DFT results

Experimentally, BaSrZnWO6 (Fm-3m) has a band gap of 3.5 eV (powder, 295 K, diffuse reflectance). Calculations on BaSrZnWO6 (space group I-4) (no spin) with HSE06 yield a calculated lowest direct bandgap of 4.68 eV and a calculated density of 7.30 g/cm3.
With r2SCAN+rVV10, we obtain for CuBi (space group Pmma) a calculated density of 10.45 g/cm3, a decomposition energy (negative if stable) of 78 meV per atom, a crystal binding energy relative to isolated atoms of 3.26 eV per atom and a density of states at the Fermi level of 0.29 per eV per atom.
Calculations on monoclinic NiBi₂ (space group C2/m) with r2SCAN+rVV10 yield a formation energy per atom of 0.00 eV per atom.
Calculations on Mg3NiO4 (space group Pm-3m) with r2SCAN yield a bulk modulus B_0 of 179 GPa.
Calculations on a (0001) slab of hexagonal PbNbSe₂ (space group P6₃/mmc) with r2SCAN yield a meta-GGA (r2SCAN) adsorption energy for *O of 1.088 eV, a ΔE_OOH* (r2SCAN) of 3.49 eV and a difference in adsorption energy (O minus OOH) at the r2SCAN level of -2.40 eV.
Calculations on a (210) slab of A15 trivanadium silicide with RPBE (remark: on (210), next to V) yield a DFT-RPBE N₂ dissociation barrier relative to the adsorbed molecule of 0.41 eV and a RPBE energy of N₂ fragments coadsorbed on neighboring sites of -4.20 eV.
With r2SCAN+U, we obtain for orthorhombic V₂Mo₂O₁₁ (space group Pnma) a calculated band gap of 2.21 eV.
Calculations on interstitial He in Sc3MnC3 (space group Cmcm) with r2SCAN yield a difference in total cell magnetic moment (with minus without one interstitial He atom) of 0.12 Bohr magnetons.
Calculations on trigonal LiEuCu₂As₂ (space group P3̄m1) with r2SCAN yield a calculated band gap of 0.00 eV.
Calculations on orthorhombic La₂Au₅Ge₃ (space group Ibam) with r2SCAN yield a calculated density of 11.56 g/cm3, a decomposition energy (negative if stable) of 8 meV per atom, a crystal binding energy relative to isolated atoms of 4.29 eV per atom and a density of states at the Fermi level of 0.40 per eV per atom.
Calculations on a (310) slab of monoclinic Sr₂PdAl₂ (space group C2/c) with r2SCAN yield a specific surface energy of 0.76 J/m2.
Calculations on orthorhombic LiTa₆O₁₅ (space group Pmc2₁) with r2SCAN yield a calculated density of 7.57 g/cm3, a decomposition energy (negative if stable) of 91 meV per atom, a crystal binding energy relative to isolated atoms of 7.13 eV per atom and a density of states at the Fermi level of 0.02 per eV per atom.